Fe3Co2, (0001) surface slab, about 8 Å thick ({111} on the underlying cubic axes), with Pd for the outermost Co by DFT (PBE) → magnetic moment per atom 2.07 μ_B/atom
FeNiB2(010) slab (Amm2, orthorhombic), 4.4 Å film by DFT (PBE) → magnetic moment per atom 0.44 μ_B/atom
Fe5Co4Ni (P4/mmm) by WC → magnetic moment per atom 2.15 μ_B/atom [experimental value: Fe5Co4Ni (alloy, Im-3m): saturation moment per atom = 2.126 μB (300 K, VSM saturation at room temperature)]
tantalum (Ta), (110) surface slab, about 14 Å thick, with Ti for the outermost Ta by DFT (r2SCAN) → magnetic moment per atom 0.55 μ_B/atom
monoclinic sodium nickel oxide(100) slab, 7.5 Å film by vdW-DF-cx → magnetic moment per atom 0.24 μ_B/atom
güggenite (MgCu2O3), (010) slab, 4.8 Å film by DFT (PBE) (remark: doubtful) → magnetic moment per atom 0.17 μ_B/atom
AlFe(110) slab (Pm-3m, cubic), 8.0 Å film by DFT (PBE) → magnetic moment per atom 0.68 μ_B/atom
Cu2Sb-type manganese aluminum germanide (P4/nmm, tetragonal) by optB86b-vdW → magnetic moment per atom 0.59 μ_B/atom [experimental value: saturation moment per atom = 0.567 μB (Cu2Sb type)]